Simulation summary

compound, space group, case, experimental value, method, result
Pd4SiP(110) slab, "I4_1/amd, #141", film thickness 4.0 Å, -, r2SCAN, mean NN distance 2.394 Å; slab thickness between the outermost nuclei 1.915 Å; minimum atomic pair distance r_min 2.374 Å
Y2Ir3Rh, "R-3m, #166", "Ru_Rh, substitution level 1/4", -, r2SCAN, substitution energy 0.7 eV
Fr2KAgF6, Fm-3m, "neutral O interstitial, 30-atom cell, from the pure elements", -, r2SCAN, E_form 3.7 eV
CaWO4, I41/amd, "(100) surface, 11.0 Å film", -, r2SCAN+rVV10, surface energy σ 0.5 J m-2
ordered Cd0.25Hg0.75Se, "I-42m, #121", -, -, LDA, mean atomic volume 28 Å^3/atom
Chevrel-phase YMo6Se8, -, "P_Se (next to 3 Mo and 1 Y), substitution level 1/16", -, vdW-DF-C09, density of states within about 0.4 eV of the Fermi energy 0.346 states/eV per atom
HfTi2O, -, "(100) surface slab, thickness t ≈ 9 Å (ordered-cell indices), Ge substitution at the outermost Ti sites", -, PBEsol, mean NN distance 2.137 Å; vertical distance between the top and bottom atoms 7.241 Å; distance from a substituent to the closest unsubstituted atom of the slab 2.308 Å
Cu2Bi2O2SSe, "P4mm, #99", "2D slab, thickness of 2 layers", "bulk BiCuOS0.5Se0.5 (alloy, P4/nmm): band gap 0.89 eV (infrared diffuse reflectance)", r2SCAN+D3(BJ), theoretical bandgap 0.0 eV